When Ba2EuSbO6 (Fm-3m) is calculated with HSEsol, the unit cell dimension a is 8.423 Å. Experiment gives it a = 8.489 Å.

We ran r²SCAN+rVV10 on MgO (Fm-3m) and found that its longitudinal wave velocity vl is 9.88 km s⁻¹, its shear wave velocity is 6.17 km s⁻¹ and its Debye temperature is 962 K. As measured, it has a longitudinal speed of sound of 9.707 km/s (rock salt, 300 K, Hill average of single-crystal elastic constants, ultrasonic pulse), a transverse speed of sound of 6.046 km/s (rock salt, 298 K, Hill average from single-crystal constants, ultrasonic pulse) and a Debye temperature of 942 K (from elastic constants, from Voigt-Reuss-Hill speeds of measured elastic constants).

We ran r²SCAN+rVV10 on NaCl-type LuN and found that its ΔHf is -2.2 eV/atom. In experiments on it, the formation enthalpy is -1.76 eV/atom (rock salt).

When CsCl-type CoHf is calculated with PBE, the unit cell dimension a is 3.169 Å. Experimentally, it has a = 3.165 Å (primitive cubic, powder, mechanically alloyed).